Computed values

Crystal  Space group  Case  expt.  Method  Remark  Calculated VBM–CBM gap [eV]
ordered PbHf₀.₅Ti₀.₅S₃  No. 25  at a pressure of 6 GPa  -  WC  -  0.38
In3AlN4  Cm  +1.5% biaxial strain in the (001) plane  -  HSE06@PBE  -  1.30
SnGa2O4  Ama2  +6.75% shear strain between [001] and [100]  -  LDA  -  2.91
HfIn₂SiO₇  No. 8  -  -  LDA  -  2.67
GaLiS₂  No. 47  with the lattice vectors of LiAlS₂  unstrained GaLiS2 (Pna21): band gap 3.93 eV (300 K, optical absorption)  PBE+D3(BJ)  doubtful: so small a gap may close between the k-points  0.04
CuAu-ordered Ga₀.₅Al₀.₅As  -  -  -  HSE06@PBE  -  1.77
LiSbO2  R-3m  -  -  PBEsol  -  0.46
Ba5SnO6  -  sheet  -  HSE06@PBE  -  1.36